Calculated properties

Crystal; Symmetry; System; Theory; Remark; Volume [A^3/atom]; experiment
orthorhombic Ba2LaCu3O7; -; under biaxial strain of +1.5% in the (001) plane; DFT (PBEsol); -; 13.7; -
Pt3Cd3Sn2; Pm, monoclinic; ε_[001] = +2%, uniaxial; DFT (PBEsol); -; 19.3; -
CaCuOTe; Cmcm, orthorhombic; -; MACE-MPA-0 (machine-learned potential); -; 19.0; -
wolframite-type ScTaO4; P2/c, monoclinic; -; DFT (PBEsol); -; 11.6; -
CuZn2InSe4; I-42m; at 2 GPa; DFT (PBE); -; 23.7; -
diamond cubic Si; -; -; DFT (PBEsol); -; 20.3; volume 20.02 Å³/atom (diffraction)
RuNiGa2; P4/mmm, tetragonal; at 6 GPa; DFT (PBE); -; 12.8; -
MgCd2SeTe2; Cm, monoclinic; -; MACE-MPA-0+D3(BJ) (machine-learned potential); -; 32.1; -
Sr2Mn2O5; Pbam; -1.5% biaxial strain in the (010) plane; DFT (PBEsol); not the ground state; 12.3; unstrained Sr2Mn2O5 (Pbam): volume 12.58 Å³/atom (diffraction)
Au3CuSn4; C2/m; -; SevenNet-0 (machine-learned potential); -; 22.7; -
K2PbClF6; Fm-3m, cubic; at 2 GPa; r2SCAN meta-GGA; -; 19.8; -
MnAu; Pm-3m, cubic; ε_[001] = +0.5%, uniaxial; PET-OMat-S (machine-learned potential); -; 16.6; -
cubic PbTiO3; Pm-3m, cubic; -; DFT (PBEsol); -; 12.0; PbTiO3 (P4mm): volume 12.62 Å³/atom (298 K, diffraction)
Ta2Al3C4; P63/mmc; at 10 GPa; r2SCAN meta-GGA; -; 10.7; -
TiMoGe; P3m1, trigonal; -; TPSS; -; 16.4; -
Ag2VSiO5; P4/nmm, tetragonal; -; PBE+U; -; 13.1; -